Calculated properties

HSE06@PBE gives LaYH6O6 (P-6) (-2.4% biaxial strain in the (0001) plane) a computed E_gap of 5.57 eV.
DFT-LDA gives alpha-stannous oxide (P4/nmm) a computed E_gap of 0.18 eV. In experiments on SnO (P4/nmm), the band gap is 0.7 eV (indirect, approximate).
HSE06 hybrid DFT predicts that SnGeSi2O8 (Imm2) ((010)-plane biaxial strain: -1%) has a computed E_gap of 4.90 eV.
DFT (PBEsol) predicts that Mo3ZrCr4N8 (Cm) (ε_[010] = -2.4%, uniaxial) has a computed E_gap of 0.00 eV.
rSCAN predicts that Co3PtGe2Si2 (Pm) (pressurized to 6 GPa) has a computed E_gap of 0.00 eV.
DFT (PBE) gives Mg5ZnO6 (P2/m) (-1.2% uniaxial strain along [001]) a computed E_gap of 3.47 eV.
PBE0@PBE predicts that magnesium metagermanate (R32) (using the MgSnO3 cell parameters) has a computed E_gap of 4.02 eV. Measurements on unstrained MgGeO3 (Pbca) find an optical gap of 5.68 eV (polycrystal, 295 K, diffuse reflectance).
DFT-LDA gives MnZr3Hf4 (Pmm2) ([001]–[010] shear strain: +1.12%) a computed E_gap of 0.00 eV.
WC gives Zn3CdMg2Se6 (P3m1) ((11-20)-plane biaxial strain: +1%) a computed E_gap of 1.06 eV.
DFT (PBEsol) predicts that Pb3Si5 (R3m) has a computed E_gap of 0.00 eV.
HSE06 hybrid DFT gives Al2InAs3 (P3m1) a computed E_gap of 1.58 eV.
HSE06@PBE gives omeiite (OsAs2) (Pnnm) a computed E_gap of 1.21 eV. Measurements on it find a band gap of 0.9 eV (powder, 300 K, optical reflectance).
DFT (PBEsol) predicts that Li2PdH4 (I4/mmm) has a computed E_gap of 1.12 eV.
HSE06@PBE gives zinc-blende gallium antimonide (ε_[001] = -1.6%, uniaxial) a computed E_gap of 0.92 eV. As measured, unstrained GaSb (zincblende, F-43m) has a band gap of 0.75 eV (300 K).
r2SCAN meta-GGA predicts that Zn7MgS6Se2 (P3m1) (+3% biaxial strain in (0001), no Poisson relaxation) has a computed E_gap of 2.02 eV.
mBJ predicts that α-gallium(III) nitride ([1-100]–[0001] shear strain: +3%) has a computed E_gap of 3.06 eV. In experiments on unstrained GaN (2H, P63mc), the band gap is 3.39 eV (300 K).